DFT results

| crystal | symmetry | system | measured | theory | remark | result |
|---|---|---|---|---|---|---|
| YTi2Co2 | Fmmm | - | - | hybrid DFT (HSE06) | - | calculated band gap 0.0 eV |
| AuSn2 | I4/mcm | - | - | HSE12 | - | density of states within about 0.2 eV of the Fermi energy 0.350 states/eV per atom |
| ZrRhPdAu | Pmmm | +1.6% strain applied along the [010] axis | - | PET-MAD-S 1.6 (machine-learned potential) | - | volume 16 Å3/atom |
| Al5As4Sb | R3m | lattice fixed to that of Ga5As4Sb | - | PET-OMAD-S (machine-learned potential) | without LO-TO splitting | top zone-centre optical mode 375 cm-1 |
| YMnNiGe2 | F222 | - | - | hybrid DFT (HSE06) | - | magnetization M 0.9 μB per atom |
| Zn5SSe4 | R3m | +2.4% (11-20) biaxial strain, out-of-plane dimension fixed | ZnS0.2Se0.8 (P63mc): band gap 2.84 eV (nanostructure, UV-vis absorption edge) | hybrid DFT (HSE06) | - | calculated band gap 2.2 eV |
| ZnGa2SnN4 | I-4 | - | - | DFT (r2SCAN) | - | formation energy per atom -0.4 eV per atom |
| V4Cr | R-3m | - | - | hybrid DFT (HSE06) | - | density of states within about 0.2 eV of the Fermi energy 0.915 states/eV per atom; elastic stiffness c11 149.3 GPa; elastic stiffness c12 294.1 GPa; elastic stiffness c13 204.3 GPa; elastic stiffness c33 284.3 GPa; elastic stiffness c44 69.04 GPa |
| W2CoNi | Pmm2 | - | - | DFT (r2SCAN) | - | volume 13 Å3/atom |
| HfVZn | P4/nmm | - | - | DFT (PBEsol) | - | volume 16 Å3/atom |
| In4S2Te3Se | P1 | - | - | DFT (PBEsol) | doubtful | one-third of the trace of the high-frequency dielectric tensor 9.145; mean long-wavelength refractive index 3.024 |
| Rb2ScInI4Br2 | P-1 | - | - | DFT (r2SCAN) | - | low-frequency dielectric constant 13 |
| vacancy-ordered double perovskite Cs2SnCl6 | Fm-3m | - | optical gap 4.66 eV (diffuse reflectance) | hybrid DFT (HSE06) | - | calculated minimum direct band gap 4.068 eV |
| WVS2Se2 | P3m1 | - | - | PBEsol+SOC | - | density of states within about 0.2 eV of the Fermi energy 0.323 states/eV per atom; largest local spin magnetic moment μ_spin 0.716 Bohr magnetons; maximum absolute m_orb over all atomic sites 0.001 Bohr magnetons |
| Hg3SSeTe | Imm2 | - | - | DFT (PBEsol) | - | shear modulus (VRH average) 13.55 GPa; E_Hill 37.30 GPa; ν_VRH 0.376; polycrystalline longitudinal sound velocity 2.938 km s⁻¹; speed of sound (shear waves, polycrystal) 1.309 km s⁻¹; Debye temperature derived from elastic moduli 142.5 K |
| Hg3BiClI2 | Pm | - | - | B1WC | - | volume 36 Å3/atom |
| CoRh3Si8 | Pm-3m | - | - | r2SCAN+rVV10 | - | density of states within about 0.4 eV of the Fermi energy 0.295 states/eV per atom |
| KCdF2Br | P4/mmm | - | - | rSCAN | - | hole eff. mass (directional harmonic avg.) 0.683 mₑ |
| Ti3InAl2 | P4/mmm | - | - | PET-OMAD-S (machine-learned potential) | - | formation energy per atom -0.3 eV per atom |
| YFe2Ga2C | P4/mmm | - | - | MACE-MPA-0 (machine-learned potential) | - | volume 14 Å3/atom |
| MgFe2SiP | I4mm | lattice fixed to that of CdFe2SiP | - | DFT (PBEsol) | - | calculated band gap 0.0 eV |
| Rh3Zn | Pm-3m | - | - | DFT (r2SCAN) | - | electron-phonon coupling constant λ 0.672; electronic mean free path at T = 300 K 3.988 nm |
| Y2Sc2AlN5 | R3m | +2% strain along [1-100], no Poisson relaxation | - | CAM-B3LYP+SOC | - | calculated band gap 4.0 eV |
| Zr6WPt | I4/mmm | -2.4% strain along [110], no Poisson relaxation | - | DFT (PBEsol) | - | softest optical mode frequency at q = 0 (negative if unstable) 101.4 cm-1 |